tetragonal NaMgAs [P4/nmm]
functional: PBE
lattice constant a: 4.419 Å
cell length c: 7.175 Å
crystallographic density Dx: 2.896 g/cm^3
avg. NN distance rNN: 2.799 Å
distance from sodium to the closest atom in its first coordination shell: 2.990 Å
maximum first-shell bond length around sodium: 3.669 Å
experiment: a = 4.422 Å

tetragonal Ge2CO2 [I-4m2], (001) plane strained biaxially by +1%
functional: PBE+D3(BJ)
lattice constant a: 3.162 Å
cell length c: 12.21 Å
crystallographic density Dx: 5.148 g/cm^3
avg. NN distance rNN: 1.852 Å
distance from germanium to the closest atom in its first coordination shell: 1.829 Å
maximum first-shell bond length around germanium: 1.948 Å

trigonal niobium subcarbide (Nb2C) [P-3m1]
functional: PBE
lattice constant a: 3.135 Å
cell length c: 4.986 Å
crystallographic density Dx: 7.739 g/cm^3
avg. NN distance rNN: 2.197 Å
experiment: a = 3.128, c = 4.974 Å (Mo2C type, pseudohexagonal), density 7.85 g/cm³ (Mo2C type, x-ray)

orthorhombic CoCu3 [Cmme]
functional: PBEsol
lattice constant a: 2.670 Å
unit cell dimension b: 4.078 Å
cell length c: 16.42 Å
crystallographic density Dx: 9.270 g/cm^3
avg. NN distance rNN: 2.415 Å

trigonal ordered HgS0.5Se0.5 [P3m1]
functional: PBEsol
lattice constant a: 4.243 Å
cell length c: 6.947 Å
crystallographic density Dx: 7.855 g/cm^3
avg. NN distance rNN: 2.573 Å

rhombohedral ordered Sc0.5Al0.5N [R-3m]
functional: PBEsol
lattice constant a: 3.032 Å
cell length c: 14.68 Å
crystallographic density Dx: 4.261 g/cm^3
avg. NN distance rNN: 2.111 Å

monoclinic TaMo3S5Te3 [Pm], (001) plane strained biaxially by -3.6%
functional: PBE+D3(BJ)
lattice constant a: 5.527 Å
unit cell dimension b: 3.099 Å
cell length c: 13.25 Å
crystallographic density Dx: 7.404 g/cm^3
avg. NN distance rNN: 2.476 Å
distance from tantalum to the closest atom in its first coordination shell: 2.385 Å

hexagonal NbMoS4 [P-6m2], (0001) plane strained biaxially by +3%
functional: PBE+D3(BJ)
lattice constant a: 3.323 Å
cell length c: 11.89 Å
crystallographic density Dx: 4.632 g/cm^3
avg. NN distance rNN: 2.457 Å
distance from sulfur to the closest atom in its first coordination shell: 2.441 Å
maximum first-shell bond length around sulfur: 2.473 Å

orthorhombic TaNbCN [Pmm2]
functional: PBE
lattice constant a: 2.873 Å
unit cell dimension b: 3.013 Å
cell length c: 5.193 Å
crystallographic density Dx: 11.07 g/cm^3
avg. NN distance rNN: 2.248 Å

orthorhombic ordered Si0.25Ge0.75O2 [Immm]
functional: PBE
lattice constant a: 5.687 Å
unit cell dimension b: 6.224 Å
cell length c: 6.248 Å
crystallographic density Dx: 5.615 g/cm^3
avg. NN distance rNN: 1.842 Å

rhombohedral ZrTa4W3C8 [R3m]
functional: PBEsol
lattice constant a: 3.136 Å
cell length c: 61.38 Å
crystallographic density Dx: 13.94 g/cm^3
avg. NN distance rNN: 2.199 Å
distance from tungsten to the closest atom in its first coordination shell: 2.166 Å
maximum first-shell bond length around tungsten: 2.214 Å

Cd3Be3SSe5 [P3m1]
functional: PBE
lattice constant a: 3.949 Å
cell length c: 20.07 Å
crystallographic density Dx: 4.846 g/cm^3
avg. NN distance rNN: 2.345 Å
distance from selenium to the closest atom in its first coordination shell: 2.210 Å
maximum first-shell bond length around selenium: 2.643 Å

wüstite (ferrous oxide), (111) plane strained biaxially by +1.6%
functional: PBEsol
lattice constant a: 4.255 Å
crystallographic density Dx: 6.199 g/cm^3
avg. NN distance rNN: 2.128 Å
distance from iron to the closest atom in its first coordination shell: 2.128 Å
maximum first-shell bond length around iron: 2.128 Å
strain perpendicular to the (111) plane: -2.237 %
experiment: unstrained FeO (face-centred cubic, Fm-3m): a = 4.332 Å; unstrained FeO (wuestite, Fm-3m): density 6 g/cm³

ferroelectric LiNbO3 [R3c], -0.8% uniaxial strain along [0001]
functional: PBEsol
lattice constant a: 5.144 Å
cell length c: 13.70 Å
crystallographic density Dx: 4.691 g/cm^3
avg. NN distance rNN: 1.918 Å
distance from niobium to the closest atom in its first coordination shell: 1.885 Å
maximum first-shell bond length around niobium: 2.105 Å
experiment: unstrained LiNbO3 (R3c): a = 5.152, c = 13.834 Å (powder XRD), density 4.64 g/cm³ (298 K)

cubic tin tetraiodide (SnI4) [P-43m]
functional: r²SCAN+D3(BJ)
lattice constant a: 6.155 Å
crystallographic density Dx: 4.461 g/cm^3
avg. NN distance rNN: 2.685 Å
experiment: SnI4 (cubic, Pa-3): density 4.473 g/cm³ (273 K)

Cd3ZnSe4 [P3m1], -2.25% biaxial strain in the (0001) plane
functional: PBEsol
lattice constant a: 4.121 Å
cell length c: 14.16 Å
crystallographic density Dx: 5.728 g/cm^3
avg. NN distance rNN: 2.545 Å
distance from zinc to the closest atom in its first coordination shell: 2.437 Å
maximum first-shell bond length around zinc: 2.493 Å